* GeTi3O8 (R3m), +3.6% biaxial strain in the (0001) plane: GFN1-xTB (tight binding) energy relative to the unstrained cell 18.98 meV/atom, mean in-plane stress, positive in tension 3.997 GPa
* Ga3AlSe6 (R3, No. 146): DFT (PBE) (remark: doubtful: it includes the strain energy of another functional's geometry) formation energy -0.48 eV per atom
* Ca2IrO4 (Cmce, No. 64): DFT-LDA volume 12.0 Å³ per atom [measured: Ca2IrO4 (P-62m): volume = 11.70 Å³/atom (diffraction)]
* NbMo3N4 (P-6m2): DFT (PBEsol) density 9.056 g/cm³, mean distance to the nearest neighbour 2.159 Å, lattice constant a 2.856 Å, lattice constant c 11.34 Å, mean distance from the Nb site to its 6 nearest neighbours 2.182 Å
* GaNbZr2H6 (Amm2, No. 38), at a pressure of 1.5 GPa: rVV10 volume 10.6 Å³ per atom
* SnAlGe2 (Pmm2, No. 25): revPBE density of states within about 0.2 eV of the Fermi level 0.395 states/eV per atom, mean Fermi velocity 9.501 10⁵ m/s
* NiAs-type CrSe, applied [1-100]–[0001] shear of +1.8%: DFT (PBEsol) (remark: not the ground state) net magnetic moment 1.95 μB per atom
* WMoO6 (P4mm, No. 99): DFT (PBE) (remark: without LO-TO splitting) highest zone-center phonon frequency 985 cm⁻¹
* AlB5As6 (Amm2, No. 38), at a pressure of 0.5 GPa: PBE+D3(BJ) (remark: doubtful) density of states within about 0.4 eV of the Fermi level 0.078 states/eV per atom
* OsFe3B4 (Pm, No. 6): DFT (PBE) net magnetic moment 0.55 μB per atom
* Sn6C5Ge (P3m1, No. 156): WC (remark: doubtful) density of states within about 0.4 eV of the Fermi level 0.181 states/eV per atom
* SiO2 (P6222), +1% biaxial strain in the (10-10) plane: BKS (force field) volume 13.9 Å³ per atom [measured: unstrained SiO2 (P6222): volume = 13.23 Å³/atom (diffraction)]
* Mo7RuN8 (P-3m1), -1.5% biaxial strain in the (0001) plane: DFT (PBE) density of states within about 0.4 eV of the Fermi level 0.462 states/eV per atom
* Y2Sc2GaN5 (R3m, No. 160), (0001) biaxial strain, ε = -3%: SevenNet-l3i5 (machine-learned potential) energy relative to the unstrained cell 27.55 meV/atom, mean in-plane stress, positive in tension -12.07 GPa
* K3W4O12 (Im-3m, No. 229), [001] axis strained uniaxially by +2%: PET-MAD-S 1.6 (machine-learned potential) volume 12.6 Å³ per atom
* Sn3PtS6Se2 (Cm): r2SCAN+D3(BJ) hole mass (harmonic mean over directions) 0.600 m_e